1. NaCl-type LiBr: rev-vdW-DF2 bulk elastic modulus 28 GPa; vs experiment: bulk modulus = 24.7 GPa
2. In5RhCe (space group P4/mmm): r²SCAN+rVV10 bulk elastic modulus 78 GPa; vs experiment: bulk modulus = 78.2 GPa (tetragonal HoCoGa5 type, powder, 10 K, high-pressure x-ray diffraction)
3. β-PdH: DFT (r2SCAN) bulk elastic modulus 188 GPa; vs experiment: bulk modulus = 147 GPa (X-ray diffraction to 100 GPa)
4. scheelite LuLiF4: r²SCANh bulk elastic modulus 95 GPa; vs experiment: bulk modulus = 85 GPa (tetragonal I4_1/a, Birch-Murnaghan fit to experimental P-V data)
5. hcp Dy: vdW-DF3-opt2 bulk elastic modulus 43 GPa; vs experiment: bulk modulus = 40.5 GPa (α, hcp, 300 K)
6. Pb5Ge3O11 (space group P3): BEEF-vdW bulk elastic modulus 31 GPa; vs experiment: bulk modulus = 39.51 GPa (trigonal, single crystal, 298 K, Hill average of single-crystal constants, adiabatic, ultrasonic pulse)
7. W3Al2O12 (space group Pbcn): RPBE bulk elastic modulus 69 GPa
8. zinc-blende CdSe: hybrid DFT (HSE06) bulk elastic modulus 50 GPa; vs experiment: CdSe (wurtzite, P63mc): bulk modulus = 53 GPa
9. Cd2SiO4 (space group Fddd): revTPSS, Reuss's bound, as under hydrostatic pressure bulk elastic modulus 114 GPa; vs experiment: bulk modulus = 119.2 GPa (single crystal, 298 K, single-crystal X-ray diffraction in a diamond-anvil cell to 9.51 GPa)
10. fcc Au: rev-vdW-DF2 bulk elastic modulus 153 GPa; vs experiment: bulk modulus = 167 GPa
11. B4C (space group Cm): r²SCAN+rVV10 bulk elastic modulus 248 GPa; vs experiment: B4C (rhombohedral boron carbide, R-3m): bulk modulus = 233.3 GPa (ceramic, 300 K, resonant ultrasound spectroscopy)
12. scheelite GdLiF4: r²SCAN+D3 bulk elastic modulus 86 GPa; vs experiment: bulk modulus = 76 GPa (Birch-Murnaghan fit)